First-principles data

| Formula | Space group | System | Method | Result | observed |
|---|---|---|---|---|---|
| Gd5Ti2TaO14 | P1 | - | r²SCAN | lowest zone-center optical phonon frequency 26 cm^-1 | - |
| Ca4In2O | I41/amd | - | r²SCAN | net magnetization 0.00 μB/atom | - |
| TiV2O6 | Pnnm | - | HSE06, on the structure from r2SCAN+U | electronic contribution to the dielectric constant 6.88 | - |
| La2YGa2Al3O12 | I41/acd | temperature: 300 | Boltzmann equation in r2SCAN | BTE-calculated mean phonon thermal conductivity κph at 300 K using the r²SCAN functional 6.91 W/mK; minimum over directions of the r2SCAN lattice thermal conductivity (LTC) at 300 K 6.60 W/mK; max/min LTC anisotropy at 300 K (DFT-r2SCAN + BTE) 1.14; mean phonon Γ/ω at 300 K (r2SCAN BTE) 1.59 %; off-diagonal share of the lattice thermal conductivity at 300 K from r2SCAN Boltzmann transport 10.82 % | - |
| lithium metagallate (LiGaO2) | Cm | - | r²SCAN | theoretical band gap 2.24 eV | LiGaO2 (Pna21): band gap 5.6 eV (powder, optical band gap) |
| Ni3GeO5 | P-31m | - | r2SCAN+U | net magnetization 0.00 μB/atom | - |
| CsAlO2 | I4/mmm | - | r2SCAN0 | theoretical band gap 5.93 eV | - |
| V3CuZn | P4/nmm | - | r²SCAN | largest atomic magnetic moment 1.61 μ_B; saturation magnetisation μ_0M_s 0.00 T; magnitude of the spin polarisation P at the Fermi energy 0.00 %; energy gain of the FM state over the most stable alternative spin configuration -58 meV per magnetic atom | - |
| Li7V2O6F3 | Cmcm | - | r2SCAN+U | bulk modulus K 83 GPa | - |
| MgFeScO4 | P4122 | (112)-oriented surface | r2SCAN+U | γ_surf 1.60 J/m² | - |
| Hf5AlSi2 | I4/mcm | - | r²SCAN | bulk modulus K 134 GPa | - |
| Ba3LaO4 | C2/m | - | r²SCAN | net magnetization 0.00 μB/atom | - |